First-principles data

At the r2SCAN+D3(BJ) level, monoclinic Ta2PdS6 [C2/m, #12] shows a lattice constant a of 11.84 Å, a lattice constant b of 3.275 Å and a lattice constant c of 9.966 Å. Measurements on Ta2PdS6 (C2/m) find a = 11.787, b = 3.272, c = 9.971 Å (diffraction, on the paper's own axes). According to r2SCAN, Sn at the In position (SnIn) in tetragonal Nb3In [P4/mmm, #123] (site fraction 1/8) has a lattice constant a of 3.443 Å, a lattice constant c of 6.357 Å, a mean distance from the doped site to its 14 nearest neighbours of 3.140 Å and a change in volume per atom of -0.057 %. According to r2SCAN+D3(BJ), Bi at the Se position (BiSe) (site 2 of 3) in a sheet of PdSe6I2 (site fraction 1/24) has a lattice constant a of 4.438 Å, a lattice constant b of 8.723 Å, a height between the outermost atoms of 4.567 Å, a mean distance from the doped site to its 2 nearest neighbours of 2.783 Å and a change in area per atom of -0.118 %. According to r2SCAN, Ca at the In position (CaIn) in wurtzite InAs [P63mc, #186] (site fraction 1/18) has a lattice constant a of 4.328 Å, a lattice constant c of 7.112 Å, a mean distance from the doped site to its 4 nearest neighbours of 2.807 Å and a change in volume per atom of 1.278 %. At the r2SCAN level, K at the Ba position (KBa) (5-fold site) in monoclinic Ba2OFAt [C2/m, #12] (site fraction 1/12) shows a lattice constant a of 14.35 Å, a lattice constant b of 4.421 Å, a lattice constant c of 10.77 Å, a mean distance from the doped site to its 5 nearest neighbours of 2.675 Å and a change in volume per atom of 0.054 %. At the r2SCAN level, Pd at the Ni position (PdNi) in cubic Y12Ni6Sn [Im-3, #204] (site fraction 1/12) shows a lattice constant a of 9.751 Å, a mean distance from the doped site to its 7 nearest neighbours of 2.835 Å and a change in volume per atom of 0.660 %. At the r2SCAN level, rhombohedral Ni2AuIn4 [R-3m, #166] shows a lattice constant a of 4.196 Å, a lattice constant c of 27.13 Å, a density of 9.318 g/cm³, a mean distance to the nearest neighbour of 2.638 Å and a shortest distance between two atoms of 2.631 Å. According to r2SCAN, Ge substituting for Al (site 4 of 4) in CaMg3Al8 [P3m1] (1 in 24) has a lattice constant a of 5.508 Å, a lattice constant c of 8.727 Å, a mean distance from the doped site to its 12 nearest neighbours of 2.965 Å and a change in volume per atom of -0.040 %. At the PBEsol level, Fe5PtPd4 [P4/mmm] shows a lattice constant a of 2.672 Å and a lattice constant c of 18.56 Å. According to PBEsol, a (111)-oriented film of Hf2Co6B (around 9 Å in thickness, indices relative to the ordered structure's axes) has a lattice constant a of 5.260 Å, a mean distance to the nearest neighbour of 2.080 Å and a height between the outermost atoms of 6.456 Å. According to r2SCAN, Pd substituting for Al (next to 6 Al and 6 Co) in Co2Al5 [P63/mmc] (1 in 20) has a lattice constant a of 7.608 Å, a lattice constant c of 7.587 Å, a mean distance from the doped site to its 12 nearest neighbours of 2.574 Å and a change in volume per atom of 0.749 %. According to PBEsol, Mn substituting for In in GdInO3 [P63cm] (1 in 6) has a lattice constant a of 6.309 Å, a lattice constant c of 12.14 Å, a mean distance from the doped site to its 5 nearest neighbours of 1.978 Å and a change in volume per atom of -2.046 %. According to PBEsol, a (001)-oriented film of Pt2SnBi (film thickness ca. 15 Å, Miller–Bravais indices {10-10} in the underlying hexagonal lattice) has a lattice constant a of 4.203 Å, a lattice constant b of 5.487 Å, a mean distance to the nearest neighbour of 2.735 Å and a height between the outermost atoms of 13.25 Å. According to r2SCAN, Pt at the Rh position (PtRh) (site 1 of 3) in orthorhombic La2Rh5B4 [Fmmm, #69] (site fraction 1/15) has a lattice constant a of 5.528 Å, a lattice constant b of 10.09 Å, a lattice constant c of 11.30 Å, a mean distance from the doped site to its 4 nearest neighbours of 2.218 Å and a change in volume per atom of 0.458 %. According to rVV10, monoclinic Bi3InSe6 [Cm, #8] has a lattice constant a of 7.242 Å, a lattice constant b of 4.197 Å and a lattice constant c of 19.26 Å. According to HSE06, triclinic Y4Zr3O12 [P-1, #2] has a lattice constant a of 6.298 Å, a lattice constant b of 6.353 Å and a lattice constant c of 6.544 Å. According to r2SCAN, W at a substitutional site (WGe) in Ge (site fraction 1/54) (remark: doubtful: a missing or small moment may come from starting with too little spin, or none) has a lattice constant a of 5.680 Å, a mean distance from the doped site to its 4 nearest neighbours of 2.452 Å and a change in volume per atom of 0.320 %. According to r2SCAN, H-phase Ti2AlC has a lattice constant a of 3.055 Å and a lattice constant c of 13.71 Å. Experimentally, it has a = 3.04, c = 13.6 Å (powder, XRD). At the HSE06 level, Fe at the Cd position (FeCd) in orthorhombic CdP2 [Pna21, #33] (Fe doping level: 25%) shows a lattice constant a of 9.819 Å, a lattice constant b of 5.369 Å, a lattice constant c of 5.152 Å, a mean distance from the doped site to its 4 nearest neighbours of 2.454 Å and a change in volume per atom of -3.538 %. According to r2SCAN, La at the Hf position (LaHf) in cubic Hf3Zn3N [Fd-3m, #227] (site fraction 1/12) has a lattice constant a of 12.07 Å, a mean distance from the doped site to its 2 nearest neighbours of 2.472 Å and a change in volume per atom of 3.343 %. At the r2SCAN level, Fe at the Rh position (FeRh) in tetragonal Mg3TiRh4 [P4/mmm, #123] (site fraction 1/16) shows a lattice constant a of 4.343 Å, a lattice constant c of 6.209 Å, a mean distance from the doped site to its 14 nearest neighbours of 2.849 Å and a change in volume per atom of 0.300 %. At the r2SCAN level, tetragonal WFe2Al [P4/mmm, #123] shows a lattice constant a of 2.860 Å, a lattice constant c of 5.958 Å, a density of 10.99 g/cm³, a mean distance to the nearest neighbour of 2.496 Å and a shortest distance between two atoms of 2.480 Å. According to PBEsol, rhombohedral CuZn [R-3m, #166] (biaxially strained by +1.5% in the (111) plane) has a lattice constant a of 4.182 Å and a lattice constant c of 5.005 Å. At the r2SCAN+rVV10 level, Ti substituting for Nb (site 2 of 2) in NbSe2 [P63/mmc] (25% Ti) shows a lattice constant a of 3.484 Å, a lattice constant c of 25.03 Å, a mean distance from the doped site to its 6 nearest neighbours of 2.567 Å and a change in volume per atom of 0.084 %. At the r2SCAN level, Cd at the In position (CdIn) in trigonal La2Pd4InAl [P-3m1, #164] (site fraction 1/4) shows a lattice constant a of 4.553 Å, a lattice constant c of 9.545 Å, a mean distance from the doped site to its 6 nearest neighbours of 2.747 Å and a change in volume per atom of -0.215 %. According to r2SCAN, Cd at the Ag position (CdAg) (5-fold site) in tetragonal BaAg3Sn [I4mm, #107] (site fraction 1/15) has a lattice constant a of 5.021 Å, a lattice constant c of 10.45 Å, a mean distance from the doped site to its 5 nearest neighbours of 2.862 Å and a change in volume per atom of 0.865 %. At the PBEsol level, a (010)-oriented film of La6AgIn5 (approx. thickness: 8 Å, orientation: {110} (parent cubic basis)) shows a lattice constant a of 5.441 Å, a lattice constant b of 7.862 Å, a mean distance to the nearest neighbour of 3.293 Å and a height between the outermost atoms of 5.623 Å. At the HSE06 level, H at the O position (HO) (site 1 of 2) in Rh2O3(II)-type Al2O3 (site fraction 1/24) shows a lattice constant a of 6.990 Å, a lattice constant b of 4.848 Å, a lattice constant c of 4.917 Å and a change in volume per atom of 0.726 %. At the r2SCAN+rVV10 level, trigonal TiMoSe2Te2 [P3m1, #156] shows a lattice constant a of 3.518 Å and a lattice constant c of 13.48 Å. At the HSE06 level, monoclinic NaNbS6 [Cc, #9] shows a lattice constant a of 7.641 Å, a lattice constant b of 12.99 Å and a lattice constant c of 7.172 Å. At the r2SCAN level, Ti at the Nb position (TiNb) in cubic Nb6FeSn [Pm-3, #200] (site fraction 1/24) shows a lattice constant a of 5.204 Å and a change in volume per atom of 1.330 %. According to r2SCAN, In at the Sc position (InSc) in tetragonal LaSc2O4 [I41/amd, #141] (site fraction 1/8) has a lattice constant a of 6.668 Å, a lattice constant c of 9.263 Å, a mean distance from the doped site to its 6 nearest neighbours of 2.870 Å and a change in volume per atom of 2.626 %.